Formula & Symmetry & Functional & Remark & Heat of formation [eV/atom] & lab value \\
\hline
HfAlC$_2$ & P4/mmm & DFT-LDA & - & -0.1 & - \\
rhombohedral aluminium carbide & - & MACE-MPA-0 (machine-learned potential) & - & -0.1 & formation enthalpy -223.4 kJ/mol (powder, 298.15 K, oxygen bomb combustion calorimetry) \\
ZrCuAg$_2$ & I4/mmm & DFT (PBEsol) & - & 0.0 & - \\
NaPt2S3 & R-3m & HSE06 hybrid DFT & - & -0.8 & - \\
SrInSiH & P3m1 & RPA@r2SCAN & - & -0.3 & - \\
Sc$_2$RhZn & Fm$\bar{3}$m & PET-OMAD-S (machine-learned potential) & - & -0.7 & - \\
TaTiRu10 & Imm2 & TM & doubtful: it includes the strain energy of another functional's geometry & -0.1 & - \\
ZnCdO4 & P21/c & PBEsol+D3(BJ) & - & -0.9 & - \\
ZrSn$_2$ & Cmcm & HSE06 hybrid DFT & - & -0.5 & - \\
Hf$_2$TiV$_6$Mn$_3$ & Immm & PET-OMat-S (machine-learned potential) & - & -0.1 & - \\
Sn$_3$S$_2$Se$_4$ & P$\bar{3}$m1 & HSE06+D3(BJ) & doubtful: it includes the strain energy of another functional's geometry & -0.5 & - \\
LuBiO$_2$I$_2$ & P4mm & DFT-LDA & - & -2.2 & - \\
PtZr$_3$SSe$_7$ & P3m1 & HSE06+D3(BJ) & - & -1.3 & - \\
AuRhCuZn & F$\bar{4}$3m & r2SCAN meta-GGA & - & -0.2 & - \\
Hg$_2$Zn$_4$SeTe$_5$ & P3m1 & MACE-MPA-0 (machine-learned potential) & - & -0.4 & - \\
Sc$_2$SiS & R$\bar{3}$m & DFT-LDA & doubtful: it includes the strain energy of another functional's geometry & -1.4 & - \\